barium rhodium gallium germanide (BaRh2GaGe) (space group I4mm), (1 0 3) slab, Rh-terminated, with Ge beneath and, on the other side, Rh-terminated, with Ga beneath; r2SCAN; surface energy γ̄ (mean of top and bottom surfaces) 1.07 J m⁻²; mean surface stress (f_xx + f_yy)/2 (tension positive) 0.1 N/m
ordered In0.5Al0.5As (space group R3m), Al antisite on the In site (AlIn), in the growth regime where the defect forms most readily; r2SCAN+rVV10 with HSE06 band edges; energy of formation for net charge 0 with the electron chemical potential at the VBM -0.10 eV
Y-Co-In compound Y8CoIn3 (space group P6_3mc), (10-11) slab, Y-terminated, with 2 In beneath; r2SCAN; E_vac − E_F 3.5 eV
AgInTeSe(11-20) surface (space group R3m), AgInTeSe-terminated, with AgInTeSe beneath; r2SCAN+rVV10; mean tensile surface stress (τ_11 + τ_22)/2 0.8 N/m
wurtzite GaN (space group P63mc), As on N's site next to interstitial F; r2SCAN (remark: the host may rearrange around As_N–F_i(+1); As_N–F_i can rearrange into a lower defect); (+/-) charge transition level above the VBM 0.95 eV
Ge5Si11 (space group Cm), (100) surface, ending in Ge2Si2 over GeSi3 and GeSi3, from the bulk band edges; r2SCAN; VBM depth below vacuum 4.9 eV
ordered ZnSe0.25S0.75 (space group R3m); r2SCAN with HSE06 band edges (remark: only lower bounds); p-type limit of E_F − E_V -0.55 eV; n-type Fermi-level limit below the conduction band edge 0.07 eV
RbSn2(PO4)3 (space group R-3), H at an interstitial site (H_i); r2SCAN with HSE06 band edges; zero-phonon line for hole capture in charge state -1 4.31 eV; Franck–Condon shift for hole capture at charge -1 1.62 eV; mean phonon energy ħω for hole capture at q = -1 67 meV; classical hole capture barrier (q = -1) 1.11 eV; PL band maximum ħω_max for radiative capture of a VBM hole in charge state -1 2.68 eV; luminescence band width at room temperature for capture of a hole by the defect with charge -1 0.84 eV
potassium hexafluorogermanate (K2GeF6) (space group P-3m1), (01-11) slab, terminated by 2 F, with F beneath; r2SCAN; displacement of surface fluorine atoms away from the middle of the slab -0.01 angstrom
Ba(OH)2·H2O(0 1 0) surface (space group Pmc2_1), OH-terminated, with 2 H beneath; r2SCAN+rVV10; displacement of surface oxygen atoms away from the middle of the slab -0.40 angstrom; displacement of surface hydrogen atoms away from the middle of the slab 0.48 angstrom
lanthanum hexaboride (LaB6) (space group Pm-3m), (1 1 1) slab, terminated by 3 B, with La beneath; r2SCAN; displacement of surface boron atoms away from the middle of the slab -0.14 angstrom
copper tungsten oxide (Cu2WO4) (space group P-1), F substitutional on O (FO), 2i site at (0.49, 0.45, 0.66); HSE06; (+/0) charge transition level above the VBM 1.19 eV; (+/0) charge transition level below the CBM 1.15 eV; (0/-) charge transition level above the VBM 1.93 eV; (0/-) charge transition level below the CBM 0.41 eV
strontium tantalum nitride (Sr2TaN3) (space group Cmc2_1), La substitutional on Sr (LaSr), in the growth regime where the defect forms most readily; r2SCAN with HSE06 band edges (remark: further charges may be stable); energy of formation for net charge +1 with the electron chemical potential at the VBM -2.32 eV
GeSe0.75S0.25 (space group Pnma), substitutionally disordered alloy; HSE06; theoretical energy band gap 1.4 eV; vs measured: GeS0.25Se0.75 (alloy, Pnma): band gap 1.27 eV (nanostructure, diffuse reflectance)
BaAgSF(1 0 1) surface (space group P4/nmm), Ba-terminated, with AgF beneath, from the bulk band edges; r2SCAN; VBM depth below vacuum 3.1 eV
BaNi2Si (space group Pmmn), dilute P solute; r2SCAN (remark: it replaces Si; with a chemical potential of -1.82 eV for the replaced atom); enthalpy of dissolution of the solute from its elemental form -2.42 eV
Ag2CuPS4 (space group I-4), Ag vacancy (VAg), Wyckoff 2c, x = 0, y = 0.5, z = 0.25; r2SCAN with HSE06 band edges; (0/-) charge transition level above the VBM 0.13 eV; (0/-) charge transition level below the CBM 2.21 eV
stannite copper cadmium tin sulfide (space group I-42m), Cd vacancy (VCd), in the growth regime where the defect forms most readily; r2SCAN with HSE06 band edges (remark: further charges may be stable); formation energy for E_F in the middle of the band gap 1.52 eV
ScFe2Si2 (space group Pbcm), (100) surface, ending in Si over Fe; r2SCAN; displacement of surface silicon atoms away from the middle of the slab 0.12 angstrom
silver tellurite (Ag2TeO3) (space group P2_1/c), O vacancy (VO), defect on 4e at 0.14, 0.61, 0.63, at the chemical potentials of the phases the host would decompose to; r2SCAN with HSE06 band edges (remark: further charges may be stable; From another starting structure this defect rearranged the whole cell, so a lower form exists, its energies are upper limits, and its levels may be wrong); energy of formation for net charge +2 with the electron chemical potential at the VBM -0.18 eV; energy of formation for net charge +1 with the electron chemical potential at the VBM 0.61 eV; energy of formation for net charge 0 with the electron chemical potential at the VBM 1.73 eV
Sc2RuZn2 (space group I4/mmm), (101) surface, ending in Sc over Zn; r2SCAN; mean tensile surface stress (τ_11 + τ_22)/2 1.5 N/m
Ba3Sn2 (space group P43212), Ga on Sn's site; DD-RSH-CAM; (+/0) charge transition level above the VBM 0.18 eV; (+/0) charge transition level below the CBM 0.49 eV; (0/-) charge transition level above the VBM 0.31 eV; (0/-) charge transition level below the CBM 0.36 eV
marcasite-type chromium diantimonide(0 1 0) surface, terminated by half a layer of Cr, with Sb beneath; r2SCAN; displacement of surface chromium atoms away from the middle of the slab -1.57 angstrom
hafnon (hafnium silicate), N–N defect pair (NO–NO); HSE06; metastable (0/-) charge transition level above the VBM 3.79 eV; metastable (0/-) charge transition level below the CBM 3.45 eV; metastable (-/2-) charge transition level above the VBM 3.10 eV; metastable (-/2-) charge transition level below the CBM 4.14 eV
ZnGeAsP(0 0 1) surface (space group Cc), terminated by half a layer of AsP, with ZnGe beneath, from the bulk band edges; HSE06; electron affinity 3.9 eV
AcCl3 (space group P63/m), Ac vacancy; HSE06; (3+/+) charge transition level above the VBM 0.52 eV; (3+/+) charge transition level below the CBM 5.85 eV; (+/-) charge transition level above the VBM 1.38 eV; (+/-) charge transition level below the CBM 4.99 eV; (-/3-) charge transition level above the VBM 2.01 eV; (-/3-) charge transition level below the CBM 4.36 eV
AgGaSiSe4 (space group I-4), Ga vacancy (VGa), in the growth regime where the defect forms most readily; r2SCAN+rVV10 with HSE06 band edges (remark: further charges may be stable); energy of formation for net charge +3 with the electron chemical potential at the VBM 1.78 eV; energy of formation for net charge +2 with the electron chemical potential at the VBM 1.64 eV; energy of formation for net charge +1 with the electron chemical potential at the VBM 1.90 eV; energy of formation for net charge 0 with the electron chemical potential at the VBM 2.36 eV; energy of formation for net charge -1 with the electron chemical potential at the VBM 2.71 eV; energy of formation for net charge -2 with the electron chemical potential at the VBM 4.03 eV
LaHPo (space group P-6m2), La vacancy (VLa), in the growth regime where the defect forms most readily; r2SCAN with HSE06 band edges; formation energy for E_F in the middle of the band gap 3.82 eV
ordered BaHf0.5Ti0.5O3 (space group P4mm), Al substitutional on Hf (AlHf); r2SCAN with HSE06 band edges; zero-phonon line (ZPL) for electron capture at q = 0 3.37 eV; d_FC (electron capture, initial charge state 0) 1.16 eV; avg. phonon energy (e⁻ capture at q = 0) 52 meV; S (Huang–Rhys, lower bound) for e⁻ capture at q = 0 22.2; classical CC-diagram barrier to nonradiative electron trapping by a defect of charge 0 1.05 eV; photoluminescence peak energy for radiative recombination of a conduction-band electron with the defect in charge state 0 2.21 eV
K2SnCl4·H2O(1 0 0) surface (space group Pnma), terminated by 2 Cl, with H, Sn, HO and 2 K beneath, from the bulk band edges; r2SCAN; VBM depth below vacuum 6.3 eV
tantalum nickel sulfide (Ta2Ni3S8) (space group Pbam), Ta vacancy (VTa), in the growth regime where the defect forms most readily; r2SCAN with HSE06 band edges (remark: further charges may be stable); energy of formation for net charge +1 with the electron chemical potential at the VBM 2.79 eV; energy of formation for net charge 0 with the electron chemical potential at the VBM 3.11 eV; energy of formation for net charge -1 with the electron chemical potential at the VBM 3.94 eV; energy of formation for net charge -2 with the electron chemical potential at the VBM 5.08 eV; energy of formation for net charge -3 with the electron chemical potential at the VBM 6.54 eV
sodium copper zirconium sulfide (Na2Cu2ZrS4) (space group C2/m), H at an interstitial site (H_i); HSE06; (+/0) charge transition level above the VBM 0.72 eV; (+/0) charge transition level below the CBM 0.01 eV